Calculated properties

monoclinic Ca$_2$Sn$_3$O$_8$ (calcium tin oxide) (C2/m, #12), uniaxial [010] strain of +1% / optB88-vdW / volume: 14.4 Å³/atom
orthorhombic Li$_2$PtO$_2$ (lithium platinum oxide) (Immm, #71) / r2SCAN / volume: 10.4 Å³/atom
rhombohedral CdInBiTe (cadmium indium bismuth telluride) (R3m, #160) / SCAN+rVV10 / volume: 35.9 Å³/atom
tetragonal AgCuGa$_2$Se$_4$ (silver copper gallium selenide) (I$\bar{4}$2m, #121) / r2SCAN+D3(BJ)-ATM / volume: 23.0 Å³/atom
tetragonal ZrNb$_2$N (zirconium niobium nitride) (P4/nmm, #129) / r2SCAN / volume: 15.4 Å³/atom
tetragonal Rb$_2$SeBr$_4$ (I4/mmm, #139), (110) in-plane biaxial strain of +1% / rSCAN / volume: 38.9 Å³/atom
tetragonal AlB$_2$N$_3$ (I$\bar{4}$m2, #119), external pressure of 3 GPa / optPBE-vdW / volume: 7.4 Å³/atom
orthorhombic intermetallic Ca$_2$Sn$_3$ (Immm, #71) / MACE-MPA-0 (machine-learned potential) / volume: 29.8 Å³/atom
orthorhombic Cu$_2$HgSnSe$_2$Te$_2$ (Fmm2, #42), uniaxial [010] strain of -1% / SevenNet-0 (machine-learned potential) / volume: 28.4 Å³/atom
tetragonal Ge$_2$CSi$_5$ (I$\bar{4}$, #82) / SCAN+rVV10 / volume: 17.4 Å³/atom
tetragonal intermetallic Mg$_6$NiPtPd$_4$ (I4/mmm, #139), uniaxial [001] strain of +1.6% / HSE06 / volume: 15.5 Å³/atom
tetragonal Cd$_2$SeTe (I$\bar{4}$2d, #122) / r2SCAN / volume: 31.9 Å³/atom
monoclinic Cu$_2$HgGeTe$_2$SSe (Cm, #8), uniaxial [001] strain of -1.2% / HSE06 / volume: 25.1 Å³/atom
MgCd2HgSe4 (Amm2) / r2SCAN / volume: 28.4 Å³/atom
cubic carbon disulfide (Pa$\bar{3}$, #205) / LDA / volume: 22.7 Å³/atom
tetragonal CaCo$_2$Ge$_2$ (calcium cobalt germanide) (I4/mmm, #139) / TM / volume: 15.7 Å³/atom
monoclinic Sr$_2$CaPd$_3$Si$_6$ (strontium calcium palladium silicide) (C2/m, #12) / r2SCAN (remark: doubtful: it relaxed to a cell whose proportions differ from the given one's by over 8%) / volume: 20.3 Å³/atom
tetragonal Hf$_2$N$_2$O (I4/mmm, #139) / PBEsol / volume: 17.0 Å³/atom
rhombohedral Ge$_3$Sn (R3m, #160) / GFN1-xTB (tight binding) / volume: 26.2 Å³/atom
orthorhombic Ti$_3$TaNb$_2$W$_3$Al$_3$ (Imm2, #44), (001) in-plane biaxial strain of +2% / r2SCAN / volume: 16.6 Å³/atom
orthorhombic intermetallic VNi$_3$ (Fmmm, #69) / PET-OMat-S (machine-learned potential) / volume: 11.2 Å³/atom; vs expt.: VNi3 (I4/mmm): volume = 11.31 Å³/atom (diffraction)
rhombohedral RbClF$_2$ (R$\bar{3}$m, #166) / r2SCAN / volume: 25.9 Å³/atom
cubic intermetallic Ti$_3$Ag (Pm$\bar{3}$n, #223), (001) in-plane biaxial strain of -3% / LDA / volume: 15.2 Å³/atom; vs expt.: unstrained Ti3Ag (P4/mmm): volume = 17.31 Å³/atom (diffraction)
rhombohedral MgCd$_2$Hg$_2$Se$_5$ (magnesium cadmium mercury selenide) (R3m, #160) / r2SCAN+SOC / volume: 28.5 Å³/atom